Computed values

Fe3Co4Pd3 (space group P3m1) was studied in DFT (LDA), where its density of states within about 0.4 eV of the Fermi energy equals 1.296 states/eV per atom, its DOS spin polarization near EF equals -43.74 % and its max. atomic spin moment ms equals 2.629 μ_B.

Within hybrid DFT (HSE06), a (10-11)-oriented surface of CoSb2O6 (space group No. 162) (9.4 Å film) (remark: not the ground state) is found to have an electron affinity of 5.35 eV.

A chlorine dopant on a carbon site (site 1 of 4) in ordered Ta0.875Nb0.125C (space group No. 166) (4.17% Cl) was studied in DFT (PBEsol), where its density of states within about 0.4 eV of the Fermi energy equals 0.320 states/eV per atom.

Within hybrid DFT (HSE06), a (10-10)-oriented surface of Fe6SiGe2 (space group No. 189) (5.6 Å film) is found to have a computed band gap Eg of 0.00 eV.

Within DFT (r2SCAN), a silver dopant on a mercury site in HgZn2Te3 (space group No. 5) (1 in 4) is found to have an energy of substitution of 0.54 eV.

Within MS1, a (110)-oriented surface of ordered Sn0.5Ge0.25Si0.25 (space group No. 122) (4.3 Å film, hydrogen-capped) is found to have an ionisation energy of 5.12 eV.

Within DFT (r2SCAN), a (110)-oriented slab of Sr2PdCuAs4 (about 8 Å thick (on the ordered crystal's own axes), with Pt for the outermost Pd) is found to have a density of states within about 0.2 eV of the Fermi energy of 0.431 states/eV per atom.

Within r²SCAN+SOC, a neutral selenium vacancy defect (site 1 of 3) in MgZn5S3Se3 (space group No. 8) (36-atom cell, from the pure elements) (remark: doubtful: it includes the strain energy of another functional's geometry) is found to have a ΔEf of 4.02 eV.

A tellurium dopant on an arsenic site (next to 3 Ga and 1 In) in ordered In0.75Ga0.25P0.25As0.75 (space group No. 156) (1 in 12) was studied in hybrid DFT (HSE06), where its computed maximum gap around the Fermi energy equals 0.410 eV and its computed occupied-unoccupied gap equals 0.000 eV.

Within r²SCAN+D3(BJ)+SOC, Cl substituting for S in Ag3GeS4 (space group I-42m) (1 in 16) is found to have a density of states within about 0.4 eV of the Fermi energy of 0.481 states/eV per atom.

The (010) surface of Cs2BeO2 (space group C2/m) (8.8 Å film) was studied in DFT (PBEsol), where its electron affinity equals 1.17 eV.

A (100)-oriented surface of Ir2Ni8Zn (space group No. 12) (12.2 Å film) was studied in optB88-vdW, where its magnetic moment per atom equals 0.30 μ_B/atom.

Within DFT (PBEsol), a neutral O interstitial in Ti8PdSi2Sb4 (space group C2) (30-atom cell, from the pure elements) (remark: doubtful: it relaxed to a cell whose proportions differ from the given one's by over 8%) is found to have a ΔEf of -2.88 eV.

Within hybrid DFT (HSE06), a (010)-oriented surface of TiNbNi (space group No. 46) (6.1 Å film) is found to have a vacuum work function of 3.45 eV.

The (010) surface of Mo2N3 (space group Cm) (8.5 Å film) was studied in DFT (PBEsol), where its vacuum work function equals 4.23 eV.

A (110)-oriented surface of Fe5Co4Ni (space group No. 83) (8.8 Å film) was studied in hybrid DFT (HSE06), where its magnetic moment per atom equals 2.47 μ_B/atom.

The (110) surface of Pt2Pd (space group I4/mmm) (3.9 Å film) was studied in hybrid DFT (HSE06), where its computed band gap Eg equals 0.00 eV.

Within MGGAC, a (110)-oriented surface of LiScPdSn (space group No. 216) (4.6 Å film) is found to have an ionisation energy of 2.97 eV.

zinc blende BP (space group No. 216) was studied in DFT (PBEsol), where its atomic volume equals 11.6 Å^3/atom. As measured, it has a volume of 11.77 Å³/atom (diffraction).

Within DFT (PBEsol), Ba3MgAg2 (space group P4/mmm) is found to have a single-crystal elastic constant C33 of 31.43 GPa, a single-crystal elastic constant C44 of 14.03 GPa, a polycrystalline Poisson's ratio ν (Hill average) of 0.285, a longitudinal wave velocity of the polycrystalline aggregate of 2.709 km s⁻¹, an isotropic aggregate VS of 1.486 km s⁻¹ and a θD from elastic constants of 151.7 K.

Within HISS, As substituting for O (site 3 of 3) in In2Si2O7 (space group C2/m) (1 in 28) is found to have a computed maximum gap around the Fermi energy of 2.601 eV, a computed occupied-unoccupied gap of 2.601 eV, a net spin magnetic moment per cell of 1 μ_B and a max. atomic spin moment ms of 0.365 μ_B.

Within DFT (PBEsol), a (110)-oriented surface of CaYAuSn (space group No. 216) (12.9 Å film) is found to have a specific surface energy of 0.77 J/m².

Sn substituting for Al (7-fold site) in SrCu2Al3 (space group Cmcm) (1 in 12) was studied in PBEsol+D3, where its density of states within about 0.4 eV of the Fermi energy equals 0.236 states/eV per atom.

Within r²SCAN+rVV10, KBa2BiO5 (space group No. 71) is found to have a formation energy per atom of -2.11 eV per atom.

Within DFT (PBEsol), a neutral Te vacancy (next to 6 Ca) in BaCa4Te5 (space group C2/m) (30-atom cell) (remark: doubtful: the moment doesn't fit the electron count, so bands are partly filled on this k-mesh) is found to have a net spin magnetic moment per cell of 0.996 μ_B and a max. atomic spin moment ms of 0.019 μ_B.

Within optB86b-vdW, Ti3Cu2Pb3 (space group No. 189) is found to have a density of states within about 0.4 eV of the Fermi energy of 0.856 states/eV per atom.

A neutral Si interstitial in Hf2ZrNi4Si4 (space group C2/m) (33-atom cell, from the pure elements) was studied in r²SCAN+rVV10 (remark: doubtful: it includes the strain energy of another functional's geometry), where its ΔEf equals 2.77 eV.

Within optPBE-vdW, SnGe8Si3 (space group No. 5) is found to have a computed occupied-unoccupied gap of 0.189 eV.

Within DFT (r2SCAN), Mo3Si4Ge2 (space group C2) is found to have an average distance from Si to its 10 nearest neighbors of 2.647 Å and an average distance from Ge to its 10 nearest neighbors of 2.657 Å.

Within PBEsol+DMFT, Rb2NiCl5 (space group I4mm) is found to have a largest local d moment surviving at long times in the paramagnet of 1.028 μ_B and a largest equal-time local magnetic moment of any d shell of 1.387 μ_B.

The (100) surface of Sr2CuGaO3S (space group P4/nmm) (7.7 Å film) was studied in r²SCAN+D4 (remark: doubtful: it includes the strain energy of another functional's geometry), where its specific surface energy equals 1.09 J/m².

The (101) surface of Rb4SSe (space group P4/mmm) (4.5 Å film) was studied in HISS, where its computed band gap Eg equals 2.57 eV.